Calculated properties

orthorhombic Ca₂ZnTe₂S [Immm, #71] by r2SCAN => density 4.401 g/cm³, mean distance to the nearest neighbour 2.783 Å, lattice constant a 4.088 Å, lattice constant b 6.328 Å, lattice constant c 12.62 Å, mean distance from the Zn site to its 6 nearest neighbours 2.921 Å
monoclinic GeCl₄ [C2/c, #15], at 3 GPa by HSE06+D3(BJ) => computed smallest direct gap 5.518 eV
tetragonal Ba₄HfGe₃O₁₂ [P4/mmm, #123] by PBEsol => volume 12.5 Å³/atom
AlB2-type VB2 [P6/mmm], +1.5% uniaxial strain along [0001] by N12 => volume 7.8 Å³/atom; vs experiment: unstrained VB2 (P6/mmm): volume 7.82 Å³/atom (diffraction)
BI3 [P63/m], at 6 GPa by rVV10 (remark: without LO-TO splitting) => highest zone-center phonon frequency 683 cm-1
hexagonal Sc₃Cu₄Si₂ [P6̄2m, #189], on the lattice of Sc3Zn4Si2 by PBEsol => density of states within about 0.2 eV of the Fermi level 0.607 states/eV per atom
rhombohedral In₂Ga₃AsSb₄ [R3m, #160] by PET-OMat-S+D3(BJ) (machine-learned potential) => elastic constant C44 21.54 GPa, Poisson's ratio (Hill average) 0.286, Vickers hardness (empirical estimate) 3.636 GPa, longitudinal speed of sound in a polycrystal 3.810 km/s, transverse speed of sound in a polycrystal 2.084 km/s, elastic Debye temperature 222.7 K
tetragonal CaAgAs [I4/mmm, #139] by HSE06 => computed band gap 0.00 eV